Computed values

[LDA+U] rhombohedral zinc indate (#160): volume = 12.5 Å³ per atom
[DFT-HSE06] tetragonal hafnium nickel silicide (HfNiSi2) (#129): volume = 14.8 Å³ per atom
[DFT-PBEsol] Ba2AuO3 (Immm): volume = 17.9 Å³ per atom
[BLYP] tetragonal intermetallic Zr2Nb2Cu (#139): volume = 19.7 Å³ per atom
[DFT (LDA)] rhombohedral ZnSnPAs (#160): volume = 23.4 Å³ per atom
[DFT-PBEsol] monoclinic BaC2N2Se2 (#15): volume = 22.6 Å³ per atom
[optB88-vdW] trigonal zirconium molybdenum nitride (ZrMoN2) (#149): volume = 11.2 Å³ per atom
[CHGNet 0.3.0 (machine-learned potential)] MnGaF6 (R-3): volume = 12.7 Å³ per atom
[PET-OMAD-S (machine-learned potential)] ilmenite-type calcium stannate, (0001) plane strained biaxially by +2%: volume = 13.6 Å³ per atom [measured: unstrained CaSnO3 (R-3): volume = 13.29 Å³/atom (diffraction)]
[r2SCANh] tetragonal MgHgGe2As4 (#82), uniaxial [001] strain of +1.2%: volume = 24.9 Å³ per atom
[r2SCAN+rVV10] orthorhombic intermetallic Ca3YLu2Ni6 (#65): volume = 18.7 Å³ per atom
[DFT-HSE06] monoclinic Cu2CdGeSeTe3 (#8), (001) plane strained biaxially by -1.5%: volume = 27.1 Å³ per atom
[DFT-PBEsol] orthorhombic BaNi2P4: volume = 17.2 Å³ per atom
[mBEEF] tetragonal Pb2TiSiO6 (#123): volume = 11.3 Å³ per atom
[OFR2] ZrPd3Au2 (Cmmm), +1% biaxial strain in the (001) plane: volume = 16.4 Å³ per atom
[DFT-PBEsol] rhombohedral ordered Ga0.5Al0.5Sb (#160), under an applied pressure of 1 GPa: volume = 28.3 Å³ per atom